Computed values

With DFT (PBEsol), we obtain for alpha-PbO2-type tin(IV) oxide (space group Pbcn) (remark: without LO-TO splitting) a highest zone-center phonon frequency of 713 cm-1. In experiments on SnO2 (P42/mnm), the highest zone-centre phonon is 781 cm⁻¹ (Raman).
With PBE+D3(BJ), we obtain for Ta3NbS7Se (space group P3m1) (+3% biaxial strain in the (0001) plane) a strain normal to the (0001) plane of -1.407 %.
Calculations on F3 H1 K4 (space group P4/mmm) with SevenNet-0 (machine-learned potential) yield a lowest optical phonon at the zone centre (negative if imaginary) of 59.40 cm⁻¹.
With DFT (PBEsol), we obtain for HgZn3S2Se2 (space group Amm2) (+2% biaxial strain in the (010) plane) a hole mass (harmonic mean over directions) of 0.172 m_e, an energy relative to the unstrained cell of 5.558 meV/atom and a mean in-plane stress, positive in tension of 2.212 GPa.
Calculations on Ca1 Hf2 O6 Sr1 (space group P4/mmm) (under 3 GPa pressure) with DFT (PBE) yield a shear modulus (Hill average) of 95.70 GPa, a Young's modulus (Hill average) of 243.4 GPa, an elastic constant C11 of 374.8 GPa, an elastic constant C12 of 80.45 GPa and an elastic constant C13 of 78.52 GPa.
With r²SCAN+rVV10, we obtain for Ga1 In3 S2 Se2 (space group P3m1) ((0001) biaxial strain, ε = -3%) (remark: without LO-TO splitting) a highest zone-center phonon frequency of 313 cm-1.
With DFT-LDA, we obtain for MgCu3O4 (space group P-43m) (at 8 GPa) (remark: doubtful) a volume of 10.5 Å³/atom.
With DFT (PBEsol), we obtain for wurtzite zinc telluride a density of 5.732 g/cm³, a mean distance to the nearest neighbour of 2.627 Å, a lattice constant a of 4.281 Å, a lattice constant c of 7.046 Å and a mean distance from the Zn site to its 4 nearest neighbours of 2.628 Å. Experiment gives it a = 4.31, c = 7.09 Å (hexagonal high-temperature form, high-temperature form, above 430 C). Experiment gives ZnTe (F-43m) a density of 5.64 g/cm³ (300 K).